MoSSe [P-3m1]
functional: LDA
calculated direct band gap: 1.581 eV

Al4Se3S [#156]
functional: r2SCAN+D4
calculated direct band gap: 2.744 eV

Y3Sc2InN6 (yttrium scandium indium nitride) [#156], (0001) biaxial strain, ε = -0.5%
functional: GGA-PBE
calculated direct band gap: 1.008 eV

BaAl2TiO6 (barium aluminum titanium oxide) [#123]
functional: PBEsol0
calculated direct band gap: 2.445 eV

Ge2Sb2Se5 [#8]
functional: r²SCAN
remark: doubtful: the gap is so narrow that the bands may be crossed or inverted
calculated direct band gap: 0.307 eV

SrTiO3 (strontium titanium oxide) [#99], pressurized to 6 GPa
functional: TASK
calculated direct band gap: 3.103 eV
measured: SrTiO3 (cubic perovskite) at ambient pressure: smallest direct gap 3.75 eV (298 K, Gamma-Gamma)

SrTi2SnO6 (strontium titanium tin oxide) [#225]
functional: GGA-PBEsol
calculated direct band gap: 1.521 eV

InAlPAs [#25]
functional: HSE06+SOC
calculated direct band gap: 1.871 eV

WSnS3Se [P3m1]
functional: HSE
remark: doubtful: the step to a band edge, which was taken from another method's bands, may not hold here
calculated direct band gap: 1.741 eV

BiAl3O6 (bismuth aluminum oxide) [#146]
functional: LAK
calculated direct band gap: 3.465 eV

ZrSe2 [P63/mmc]
functional: SCAN
remark: doubtful: the gap is so narrow that the bands may be crossed or inverted
calculated direct band gap: 0.976 eV
measured: ZrSe2 (P-3m1): smallest direct gap 1.61 eV

Ru4GeSi3 [R3]
functional: GW (G0W0 from PBE)
remark: doubtful: the step to a band edge, which was taken from another method's bands, may not hold here
calculated direct band gap: 0.394 eV

InGaPAs [#115], -3.6% biaxial strain in (110), no Poisson relaxation
functional: HSE06@PBE
calculated direct band gap: 1.310 eV

MoS2 (molybdenum sulfide), two-dimensional (2D) nanosheet, both in-plane lattice constants changed by -1.6%
functional: GFN1-xTB (tight binding)
calculated direct band gap: 1.617 eV

ZrHf3O8 [P2/m]
functional: HSE03
calculated direct band gap: 5.097 eV

Sr2ZrSnO6 (strontium zirconium tin oxide) [#12], (001) biaxial strain, ε = +1.5%
functional: HSE06@PBE
calculated direct band gap: 5.378 eV

normal spinel MgGa2O4
functional: HSE06@PBE
calculated direct band gap: 4.699 eV

YAl3O6 (yttrium aluminum oxide) [#146], -2.4% [0001] uniaxial strain
functional: TPSS
calculated direct band gap: 5.146 eV

TiSiC2 [#156]
functional: GGA-PBE
calculated direct band gap: 0.688 eV

WZ InP, +1.6% [1-100] uniaxial strain, lateral dimensions fixed
functional: GGA-PBEsol
calculated direct band gap: 0.524 eV
measured: InP (wurtzite, P63mc): band gap 1.49 eV (nanostructure, 10 K, transient Rayleigh scattering)

Ba6SiGeO10 [#121], +1% biaxial strain in (110), no Poisson relaxation
functional: r²SCAN
calculated direct band gap: 3.837 eV

MgZnO2 [R3m], -2.25% biaxial strain in the (10-10) plane, other dimensions held
functional: HSE06@PBE
calculated direct band gap: 3.580 eV
measured: MgZnO2 (alloy, P63mc): band gap 4.5 eV (film)

orthorhombic tridymite (SiO2) [#20], +4.5% [010] uniaxial strain, lateral dimensions fixed
functional: revPBE
calculated direct band gap: 5.477 eV
measured: unstrained SiO2 (P42/mnm): optical gap 8.75 eV (single crystal, 290 K, optical absorption threshold)

MoSeTe [Pm], +0.5% uniaxial strain along [001]
functional: HSE06@PBE
calculated direct band gap: 1.232 eV